DFT results

[PBEsol] ScAlCO (P6_3mc), -1.6% uniaxial strain along [1-100]: atomic volume = 11 Å³/atom; vs experimental value: unstrained ScAlCO (R-3m): volume 11.55 Å³/atom (293 K, diffraction)
[PBEsol] TiMnGa2 (P4/mmm): a-axis lattice constant = 2.742 Å, unit cell dimension c = 7.402 Å, D_calc = 7.229 g/cm³, ⟨d_NN⟩ = 2.630 Å, mean interatomic distance between gallium and its 12 nearest neighbouring atoms = 2.702 Å
[LDA] Ba3SiSe3SO (Cm) (remark: doubtful): CBM effective mass = 0.85 m_0
[r²SCAN+rVV10] Mo2InGaO8 (Imm2): E_form = -2.0 eV atom⁻¹
[r²SCAN+SOC] zirconium aluminum gallium carbide Zr6Al2GaC3 (C2/m), -3% biaxial strain in the (001) plane: atomic volume = 16 Å³/atom
[MACE-MPA-0 (machine-learned potential)] gallium aluminum antimonide Ga4AlSb5 (Imm2), +2.25% shear strain between [001] and [010]: strain-induced change in total energy = 1.677 meV/atom, τ_shear = 0.800 GPa
[HSE06] Sr2CdO3 (Immm): E_form = -2.2 eV atom⁻¹
[optB88-vdW] LaSc2F3At6 (Cm) (remark: doubtful: it includes the strain energy of another functional's geometry): E_form = -2.2 eV atom⁻¹
[rev-vdW-DF2] mercury tin zinc sulfide HgSn2ZnS4 (C2/m) (remark: doubtful: it includes the strain energy of another functional's geometry): E_form = -0.5 eV atom⁻¹
[PBEsol] tin mercury zinc telluride SnHg2ZnTe4 (P-4m2): E_form = -0.1 eV atom⁻¹
[HSE06] Ta-Nb-Pt-Al compound TaNb2Pt3Al6 (Cmmm): DOS near E_F (about ±0.4 eV) = 0.354 states/eV per atom, maximum phonon frequency at Γ (simulation cell) = 345.2 cm^-1
[r²SCAN] Au-Cu compound Au2Cu3 (I4/mmm), at 12 GPa: a-axis lattice constant = 3.000 Å, unit cell dimension c = 14.49 Å, D_calc = 14.89 g/cm³, ⟨d_NN⟩ = 2.536 Å, shortest Cu nearest-neighbour distance = 2.439 Å, maximum first-shell bond length around copper = 3.020 Å
[HSE06+D3] YHBrI (P6_3mc), -1% uniaxial strain along [0001] (remark: without LO-TO splitting): highest Γ-point phonon frequency = 1020 cm^-1
[CHGNet 0.3.0+D3(BJ) (machine-learned potential)] Na2AuCoO4 (Cm) (remark: doubtful: it relaxed to a cell whose proportions differ from the given one's by over 8%): atomic volume = 13 Å³/atom
[M11] IrSbTe (P2_13): theoretical direct band gap = 5.925 eV
[SG4] Sr-Ir-Cu compound Sr2Ir3Cu (R-3m): atomic volume = 18 Å³/atom